DFT results

| Crystal | Space group | System | expt. | Theory | Remark | Calculated band gap [eV] |
|---|---|---|---|---|---|---|
| Sc4SnSb2Se | I-42m, no. 121 | - | - | DFT (PBEsol) | - | 0.50 |
| VRhTe | F-43m | - | - | SOGGA | - | 0.00 |
| Hf4Pd4TlInSb2 | I-4 | - | - | SCAN+rVV10 | - | 0.54 |
| InGa4N5 | Cm | - | InGa4N5 (alloy, P63mc): band gap = 2.58 eV (film, 51 nm, band-edge photoluminescence peak) | SCAN0 | - | 3.07 |
| cassiterite (SnO2) | - | uniaxial ε_[110] = +1.6%, ε_⊥ = 0 | unstrained SnO2 (rutile, P42/mnm): band gap = 3.5 eV | hybrid DFT (HSE06) | - | 2.76 |
| Be2AlGaSi2As6 | P1, no. 1 | - | - | M05 | - | 2.38 |
| ZrPd7Pt | Imm2, no. 44 | at the lattice parameters of WPd7Pt | - | DFT (PBEsol) | - | 0.00 |
| Pb2Hg2ZnTe5 | I-4m2, no. 119 | at the lattice parameters of Cd2Hg2ZnTe5 | - | DFT (r2SCAN) | - | 0.75 |
| RbKHgTe | F-43m, no. 216 | - | - | hybrid DFT (HSE06) | - | 2.47 |
| Ir3Fe3Ni | Cmcm, no. 63 | - | - | DFT (PBEsol) | - | 0.00 |
| Sc2Ti2BiSb | Cmcm, no. 63 | - | - | DFT (PBEsol) | - | 0.00 |
| Al2InGa5As7Sb | Pm, no. 6 | uniaxial ε_[001] = +1%, ε_⊥ = 0 | - | HSEsol | doubtful: the result may owe much to the strain of another method's geometry | 0.20 |
| NaUO4 | R-3m, no. 166 | - | - | DFT (LDA) | - | 0.00 |
| Ti3MoCo2Si3 | Amm2, no. 38 | (001)-plane biaxial strain: +2% | - | hybrid DFT (HSE06) | - | 0.00 |
| CaOF | C2/m, no. 12 | (001)-plane biaxial strain: +2.4% | - | DFT (r2SCAN) | - | 4.18 |
| Au2GaSn2 | Cmc2_1, no. 36 | ε_[010] = -1.2%, uniaxial | - | DFT (r2SCAN) | - | 0.00 |